Sc6Ru3Au2 intermetallic (Immm, no. 71)
functional: r2SCAN+SOC
volume: 18.4 Å³ per atom

4H-tin(IV) sulfide (P63mc, no. 186)
functional: MACE-MPA-0+D3(BJ) (machine-learned potential)
volume: 22.2 Å³ per atom

Zr6FeSb2 (P-62m)
functional: r2SCAN-L
volume: 21.3 Å³ per atom

cesium silver fluoride (CsAg3F6) (Cmmm, no. 65)
functional: SevenNet-l3i5 (machine-learned potential)
volume: 18.8 Å³ per atom

lanthanum yttrium lithium oxide (La2YLi3O6) (C2/m, no. 12)
functional: GGA-PBEsol
volume: 16.6 Å³ per atom

MnNi2In3 intermetallic (P4/mmm, no. 123), pressurized to 1.5 GPa
functional: r²SCAN
volume: 15.9 Å³ per atom

CH3N3O2Se (P-1, no. 2), pressurized to 8 GPa
functional: r2SCAN+D3(BJ)
volume: 9.2 Å³ per atom

niobium vanadium germanide (NbV2Ge) (Ama2, no. 40)
functional: HISS+SOC
volume: 14.4 Å³ per atom

SnZn2SiAs4 (I-4, no. 82)
functional: PET-OMAD-S (machine-learned potential)
volume: 23.2 Å³ per atom

SnCs2Br4I2 (I4/mmm, no. 139)
functional: PET-MAD-S 1.6+D3(BJ) (machine-learned potential)
volume: 37.8 Å³ per atom

strontium scandium oxide (Sr2Sc2O5) (Pbam, no. 55), pressurized to 6 GPa
functional: SevenNet-0 (machine-learned potential)
volume: 13.9 Å³ per atom

Bi8SeS5 (C2/m)
functional: rev-vdW-DF2
volume: 28.7 Å³ per atom

Nb2V3Fe intermetallic (R-3m, no. 166)
functional: GGA-PBEsol
volume: 14.2 Å³ per atom

platinum tantalum fluoride (PtTaF6) (C2/m, no. 12), under biaxial strain of -1.2% in the (100) plane
functional: rev-vdW-DF2
volume: 15.1 Å³ per atom

Ir7Ni5 intermetallic (Pmm2, no. 25)
functional: SevenNet-l3i5 (machine-learned potential)
volume: 13.4 Å³ per atom

VPd2Au (R-3m)
functional: HSE
volume: 15.0 Å³ per atom

cesium cadmium zinc germanide (Cs4CdZnGe2) (C2/m, no. 12), under biaxial strain of +1.5% in the (001) plane
functional: PET-OMAD-S (machine-learned potential)
volume: 38.8 Å³ per atom

magnesium gold germanide (Mg4Au3Ge) (R-3m, no. 166)
functional: rMS-RPBEl
volume: 18.0 Å³ per atom

lead zinc selenide (PbZnSe2) (I-42d, no. 122)
functional: r²SCAN
remark: doubtful: it relaxed to a cell whose proportions differ from the given one's by over 8%
volume: 27.3 Å³ per atom

scandium indium sulfide (ScInS2) (R3m, no. 160)
functional: PET-OMAD-S (machine-learned potential)
volume: 21.5 Å³ per atom

scandium zirconium niobium carbide (ScZr2NbC4) (Cmmm, no. 65)
functional: GGA-PBEsol
volume: 12.1 Å³ per atom

MoFeIrGe (F-43m)
functional: rev-vdW-DF2
remark: not the ground state
volume: 13.8 Å³ per atom

Mg2GeSiP4 (I-4, no. 82)
functional: optB88-vdW
volume: 21.9 Å³ per atom

Zn4GeSb3 (Pm-3m, no. 221)
functional: GGA-PBEsol
volume: 20.7 Å³ per atom

Al3InN3As (P3m1, no. 156)
functional: GGA-PBEsol
volume: 14.2 Å³ per atom

tantalum niobium tungsten carbide (TaNbW2C3) (R3m, no. 160)
functional: r²SCAN
volume: 11.8 Å³ per atom

C6H16Cu2N2O12 (P-1)
functional: MACE-MPA-0+D3(BJ) (machine-learned potential)
volume: 9.6 Å³ per atom
expt.: volume 9.22 Å³/atom (293 K, diffraction)

Fe3Pt12Al intermetallic (P4/mmm, no. 123), under biaxial strain of +2.25% in the (001) plane
functional: EAM (force field)
volume: 14.3 Å³ per atom

sodium barium arsenide (Na4BaAs2) (R-3m, no. 166), under biaxial strain of +1% in the (10-10) plane
functional: GGA-PBEsol
volume: 27.0 Å³ per atom

KC2N2I (C2/m, no. 12), uniaxially strained by +2% along [010]
functional: mBEEF
remark: doubtful: differences from other cells or methods may come from unequal k-meshes, smearings or other settings
volume: 26.1 Å³ per atom

Ti6PtIn (Pm-3), at 1.5 GPa
functional: r2SCAN+SOC
volume: 16.6 Å³ per atom

potassium tantalum oxide (Cmmm, no. 65)
functional: GGA-PBEsol
volume: 13.3 Å³ per atom
expt.: KTaO3 (Pm-3m): volume 12.69 Å³/atom (298 K, diffraction)